DFT results

Calculations on Ba3Rh2CuAs3 (P-62m) with r2SCAN meta-GGA yield a volume per atom of 25.3 Å^3/atom.

Calculations on Ca₃UN₄ (I4/mmm) with r2SCAN meta-GGA yield a volume per atom of 14.7 Å^3/atom.

Calculations on Yb₃VO₅ (P4/ncc) with r2SCAN+U yield a volume per atom of 13.8 Å^3/atom.

In the lab, CeNiSn (Pnma) shows a volume of 21.77 Å³/atom (diffraction). Calculations on CeNiSn (F-43m) with DFT (PBE) yield a volume per atom of 22.8 Å^3/atom.

Calculations on Hf4WN4 (P4/nmm) (no spin) with r2SCAN meta-GGA yield a volume per atom of 12.1 Å^3/atom.

Calculations on K₄CrAgAs₂ (Pmma) with r2SCAN+rVV10 yield a volume per atom of 29.3 Å^3/atom.

With r2SCANh, we obtain for lithium indium selenide (R-3m) a volume per atom of 21.5 Å^3/atom.

Calculations on LaAgZnAs₂ (P3m1) with r2SCAN+rVV10 yield a volume per atom of 22.5 Å^3/atom.

With r2SCAN meta-GGA, we obtain for Ba13Ir2Cd4 (Immm) a volume per atom of 49.2 Å^3/atom.

With DFT (PBE), we obtain for Rh3Pd2In6 (P4/mmm) a volume per atom of 18.6 Å^3/atom.

Calculations on NaHg₂TiF₆ (P-1) with r2SCAN+U yield a volume per atom of 17.6 Å^3/atom.

Calculations on LiSn₃ (Pm-3m) with r2SCAN meta-GGA yield a volume per atom of 24.6 Å^3/atom.

With DFT (PBE), we obtain for Gd₆S₁₁ (Pm) a volume per atom of 21.4 Å^3/atom.

Calculations on CsTlTiO₃ (P2₁) with HSEsol yield a volume per atom of 20.0 Å^3/atom.

Experimentally, YMgTl (P-62m) has a volume of 24.92 Å³/atom (diffraction). Calculations on YMgTl (P-62m) with r2SCAN meta-GGA yield a volume per atom of 25.3 Å^3/atom.

Calculations on Sr₄Cd₃Si₅ (P-6m2) with r2SCAN meta-GGA yield a volume per atom of 26.0 Å^3/atom.